Computed values

| Crystal | Space group | System | measured | Method | Result |
|---|---|---|---|---|---|
| orthorhombic OsB2 | Pmmn, orthorhombic | - | - | r2SCAN+rVV10 | energy of formation -0.23 eV per atom |
| Hf9Ta7N24 | Pm | - | - | r2SCAN | shear modulus 150 GPa; Young's modulus 382 GPa |
| PtCoP | Pnma, orthorhombic | (201) face, non-spin-polarized | - | r2SCAN | work function 5.17 eV |
| PdIn3 | Cmcm | - | - | revTPSS | density 8.96 g/cm³; states at Fermi level 0.30 per eV per atom |
| IrSc2O6 | P42/mnm, tetragonal | - | - | r2SCAN | volume 11.7 Å³ per atom |
| Mo2NbCrO10 | Pmn21, orthorhombic | - | - | r2SCAN+U | density 3.46 g/cm³; energy above competing phases 8 meV/atom |
| beta-K2SO4-type Ba2SiO4 | - | - | volume 15.84 Å³/atom (diffraction) | HSE06 | volume 16.0 Å³ per atom |
| AlPt3 | Pm-3m, cubic | - | - | r2SCAN | volume 14.7 Å³ per atom |